Compound, Symmetry, System, experiment, Functional, Remark, Heat of formation [eV/atom]
orthorhombic Na4Au3, Cmmm, -, -, MACE-MPA-0 (machine-learned potential), -, -0.3
orthorhombic ZrTaSi2, Pmmm, -, -, AM05, doubtful: it includes the strain energy of another functional's geometry, -0.5
orthorhombic Ba2TiPbO6, Amm2, -, -, PW91, doubtful: it includes the strain energy of another functional's geometry, -2.5
TiVO4, I-4m2, started as F222, -, SCAN, doubtful: it includes the strain energy of another functional's geometry, -3.0
NaCl-type CdSe, -, -, CdSe (P63mc): formation enthalpy -32.6 kcal/mol (300 K), rev-vdW-DF2, -, -0.5
monoclinic Ge2Bi2Te5, Cm, -, "Ge2Bi2Te5 (P-3m1): formation enthalpy -210 kJ/mol (powder, 298 K, EMF of concentration cells)", DFT-r2SCAN, -, -0.1
ZrVSe4, Pc, -, -, DFT-PBEsol, -, -0.9
rhombohedral AgTaO3, R-3c, -, -, DFT-PBE, doubtful: it includes the strain energy of another functional's geometry, -2.0
tetragonal SnGaSbS4, I-4m2, -, -, PET-MAD-S 1.6 (machine-learned potential), -, -0.3
orthorhombic Na3PAs2I2, Fmm2, -, -, DFT-PBEsol, -, -0.5
cubic W3Tc, Pm-3n, -, -, DFT-PBE, -, 0.0
Mo2SSe3, P-6m2, -, -, PBE+D3(BJ), -, -0.8
CdSbTe3, C2/m, -, -, PBE+D3(BJ), -, 0.0
Sn4Se4TeS3, -, sheet, -, DFT-PBE, -, -0.3
orthorhombic AuCdGa4, Pmn21, -, -, DFT-PBEsol, -, -0.1
monoclinic ordered TiSi0.875Ge0.125, P2/m, -, -, DFT-PBE, -, -0.5